DFT results

monoclinic La2O6S (No. 15)
functional: r2SCAN
density: 5.44 g/cm³
energy above competing phases: -121 meV/atom
cohesive energy: 6.05 eV/atom
experimental value: density 5.56 g/cm³ (directly measured density, not X-ray)

orthorhombic BaRbBr3 (No. 62)
functional: r2SCAN
volume: 43.0 Å³ per atom

hexagonal BaCdCO3F2 (No. 194)
functional: r2SCAN
theoretical band gap: 3.99 eV

rhombohedral SnCsF3 (No. 160)
functional: r2SCAN+rVV10
formation energy: -2.70 eV per atom

tetragonal In2RhCo (No. 123)
functional: PBE
volume: 16.2 Å³ per atom

tetragonal CoCuF6 (No. 87)
functional: r2SCAN+U
formation energy: -1.89 eV per atom

Tl4WO5 (P21)
functional: r2SCAN
volume: 24.8 Å³ per atom

tetragonal Ga2CuAsTe2 (No. 119)
functional: HSE06
theoretical least direct gap: 0.86 eV
density: 5.68 g/cm³
energy above competing phases: 18 meV/atom

MgV2O3 (C2/m)
functional: r2SCAN+rVV10
magnetic moment: 0.00 μB per atom

orthorhombic WCs2S4 (No. 36)
functional: r2SCAN+rVV10
volume: 33.4 Å³ per atom
experimental value: WCs2S4 (Pnma): volume 33.20 Å³/atom (170 K, diffraction)

orthorhombic TiCaN2 (No. 59)
functional: PBE
volume: 13.6 Å³ per atom
experimental value: volume 13.41 Å³/atom (293 K, diffraction)

rhombohedral Ag3Cs3As2 (No. 166)
functional: r2SCAN
formation energy: -0.45 eV per atom

monoclinic Fe3Ni2F12 (No. 3)
functional: r2SCAN+U
density: 4.29 g/cm³
energy above competing phases: 65 meV/atom

cubic perovskite Pd3YB
functional: r2SCAN
bulk modulus: 154 GPa

Mg2TiGeO6 (R3)
functional: r2SCANh
theoretical least direct gap: 4.79 eV
density: 4.46 g/cm³
energy above competing phases: 31 meV/atom

cubic InCu2Gd (No. 225)
functional: PBE
shear modulus: 35 GPa
Young's modulus: 91 GPa